Calculated properties

hexagonal Rh3Pt in P-6m2; DFT-PBE; near-Fermi-level density of states (DOS, window half-width ≈ 0.2 eV) 1.924 states/eV per atom; mean carrier speed at the Fermi energy 3.270 10⁵ m/s
tetragonal BNO4 in I-4; rev-vdW-DF2; calculated band gap 6.00 eV
rock-salt potassium iodide, pressurized to 1 GPa; PET-OMAD-S (machine-learned potential); aggregate compressional wave velocity V_P 2.743 km s⁻¹; transverse acoustic velocity v_T in polycrystalline form 1.351 km s⁻¹; Debye temperature Θ_D from the average sound velocity 132.1 K [lab value: KI (Fm-3m) at ambient pressure: Debye temperature = 131 K (single crystal); KI (rock salt, Fm-3m) at ambient pressure: longitudinal speed of sound = 2.498 km/s (single crystal, 300 K, Hill average of single-crystal constants, ultrasonic pulse), transverse speed of sound = 1.382 km/s (single crystal, 295 K, Hill average of single-crystal constants, ultrasonic pulse)]
InAl2P2As in I-4m2; PET-OMat-S+D3(BJ) (machine-learned potential); ΔH_f -0.39 eV/atom
trigonal silicon carbide (SiC) in P3m1, pressurized to 2.5 GPa; PET-MAD-S 1.6 (machine-learned potential); isotropic average of the lattice thermal conductivity tensor at room temperature 440.8 W/mK; κ_L perpendicular to c at room temperature 466.0 W/mK; c-axis lattice thermal conductivity at room temperature 390.4 W/mK; direction-averaged lattice contribution to the thermal conductivity at room temperature with every element isotopically pure 488.2 W/mK [lab value: SiC (4H, P63mc) at ambient pressure: thermal conductivity = 345 W/(m K) (single crystal, along c, 300 K, semi-insulating); SiC (6H, P63mc): thermal conductivity = 4.9 W/(cm K) (single crystal, in the basal plane, 300 K, n-type, N impurity 1e17 per cm3, longitudinal heat flow); SiC (phase not stated) at ambient pressure: thermal conductivity = 4.9 W/(cm K) (300 K)]
AgCuAl2 in P4/mmm; DFT-PBEsol; resistivity–mean free path product in the basal plane 7.567 10⁻¹⁶ Ω m²; out-of-plane (c-axis) ρλ product 7.246 10⁻¹⁶ Ω m²
trigonal SrAl2Ge2 in P-3m1; DFT (r2SCAN); ΔH_f -0.49 eV/atom
hexagonal cadmium telluride, pressurized to 1.5 GPa; HSE06@PBE; calculated lowest direct band-gap energy E_dir 1.495 eV [lab value: CdTe (P63mc): band gap = 1.47 eV (film, UV-Vis absorption)]